DFT results

According to SevenNet-0 (machine-learned potential), Pt2Ni3Pb4 in P3m1 (-1.5% biaxial strain in the (0001) plane) has a volume of 19.5 Å³/atom.
According to GGA-PBEsol, orthorhombic CoPdPt in Imm2 has a volume of 13.5 Å³/atom.
According to r²SCAN, monoclinic YBi3Mo4N12 in C2 has a volume of 15.8 Å³/atom.
According to rVV10, triclinic C6H16O14 in P-1 (ε_biax = -1% in the (001) plane) has a volume of 7.3 Å³/atom. Measurements on unstrained C6H16O14 (P-1) find a volume of 7.50 Å³/atom (295 K, diffraction).
According to MACE-MPA-0 (machine-learned potential), monoclinic HfTiSi4C6 in Cm has a volume of 11.8 Å³/atom.
At the GFN1-xTB (tight binding) level, tetragonal Nb3S2 in I4/mmm (remark: doubtful: it relaxed to a cell whose proportions differ from the given one's by over 8%) shows a volume of 16.4 Å³/atom.
According to r²SCAN, orthorhombic Mg2SeS in Pmc21 has a volume of 24.3 Å³/atom.
According to GGA-PBEsol, rhombohedral InGa5B2P8 in R3m (ε_[0001] = -1.6%, uniaxial) has a volume of 18.3 Å³/atom.
According to r2SCAN+rVV10, trigonal Pt2Ni3Si4 in P3m1 has a volume of 13.8 Å³/atom.
According to r²SCAN, triclinic CaLa3Pt2Si2 in P1 has a volume of 25.5 Å³/atom.
According to r2SCAN+rVV10, orthorhombic C2H6Cl5TaTe in Cmc21 (1 GPa) has a volume of 16.2 Å³/atom. In the lab, C2H6Cl5TaTe (Cmc21) at ambient pressure shows a volume of 17.25 Å³/atom (100 K, diffraction).
According to HSE12s, L12 Pt3Sn in Pm-3m has a volume of 16.1 Å³/atom. When it is measured, the volume is 16.00 Å³/atom (diffraction).